Simulation summary

cubic Pb2ZnWO6 (lead zinc tungstate) in Fm-3m, #225
functional: BLYP
remark: doubtful
hole mass (harmonic mean over directions): 0.828 m_e

cotunnite HfO2 in Pnma, +1.5% biaxial strain in the (001) plane
functional: r2SCAN meta-GGA
volume: 9.9 Å³ per atom
lab value: unstrained HfO2 (P21/c): volume = 11.53 Å³/atom (diffraction)

monoclinic C2 N4 O4 S3 in C2/c, #15, at 1.5 GPa
functional: DFT-LDA
electron effective mass: 2.04 electron masses

monoclinic Co2 Fe1 Ge4 in C2/m, #12, +2.4% biaxial strain in the (001) plane
functional: MACE-MPA-0 (machine-learned potential)
energy relative to the unstrained cell: 7.740 meV/atom
mean in-plane stress, positive in tension: 3.382 GPa

hexagonal C2 Se1 Sn1 Zr4 in P-6m2, #187
functional: DFT (PBEsol)
bulk modulus: 148 GPa

Ru2O2BrCl3 in C2
functional: PBEsol+DMFT
largest lasting moment of a d shell in the paramagnet: 0.152 μB
largest instantaneous moment of a d shell: 1.526 μB

SnSi5 in R32, on the lattice of GeSi5
functional: r2SCAN meta-GGA
shear modulus (Hill average): 59.19 GPa
Young's modulus (Hill average): 151.1 GPa
elastic constant C11: 202.3 GPa
elastic constant C12: 74.23 GPa
elastic constant C13: 53.94 GPa

trigonal CoSb2O6 (cobalt antimonate) in P-31m, #162
functional: B3PW91
calculated band gap: 2.79 eV
lab value: CoSb2O6 (P42/mnm): optical gap = 1.82 eV (powder, UV-visible spectroscopy)

rhombohedral Lu6 O12 Ta1 in R-3, #148, -3% biaxial strain in the (0001) plane, other dimensions held
functional: DFT (PBEsol)
density of states within about 0.4 eV of the Fermi level: 0.416 states/eV per atom
energy relative to the unstrained cell: 33.20 meV/atom
mean in-plane stress, positive in tension: -14.57 GPa

tetragonal Fe6 Si1 Sn1 in P4/mmm, #123, spins ferromagnetic
functional: r2SCAN-L
magnetic moment: 1.58 μB per atom

1T-hafnium disulfide
functional: rev-vdW-DF2
bulk modulus: 39 GPa
lab value: bulk modulus = 31.9 GPa

hexagonal C2 Cr1 N2 V3 in P-6m2, #187
functional: DFT (PBEsol)
reflectance at 589 nm: 51.44 %
refractive index at 589 nm: 3.031
extinction coefficient at 589 nm: 2.953
refractive index at 193 nm: 2.236
extinction coefficient at 193 nm: 2.101

tetragonal Ba2 Ir1 O4 in I4/mmm, #139, +1.6% biaxial strain in the (100) plane, other dimensions held
functional: r2SCAN meta-GGA
mean distance to the nearest neighbour: 2.244 Å
shortest distance from Ir to its first shell of neighbours: 2.005 Å
longest distance from Ir to its first shell of neighbours: 2.071 Å

tetragonal In3 P2 Sb1 in I4/mmm, #139, at 1 GPa
functional: HSE06 hybrid DFT
volume: 22.9 Å³ per atom

monoclinic Ga2 In2 S1 Te5 in Cm, #8
functional: r2SCAN meta-GGA
lattice constant a: 14.12 Å
lattice constant b: 4.204 Å
lattice constant c: 12.25 Å
density: 5.233 g/cm³
mean distance to the nearest neighbour: 2.603 Å
β of the conventional cell: 114.9 °

AgSnGaF6 in P3, +0.75% biaxial strain in the (0001) plane
functional: r2SCAN+rVV10
strain normal to the (0001) plane: -0.655 %